First-principles data

compound, symmetry, system, experiment, functional, remark, result
rhombohedral MgCdZn₄O₆, R3, -, -, DFT (PBE), -, energy of mixing from MgZn2O3 and CdZn2O3 in the R3 structure -1.793 meV/atom
orthorhombic perovskite barium zirconium sulfide, -, -, "band gap = 1.83 eV (distorted perovskite, powder, diffuse reflectance and transmittance)", HSE06@PBE, -, theoretical band gap 2.04 eV
Sn2Si3C4Ge, Cm, "neutral C vacancy (site 2 of 4), 30-atom cell, from the pure elements", -, AM05, doubtful: it includes the strain energy of another functional's geometry, formation energy 0.85 eV
tetragonal ordered Hf₀.₅Zr₀.₅N(110) surface, P4/mmm, 11.3 Å thick, -, DFT (PBEsol), -, theoretical band gap 0.00 eV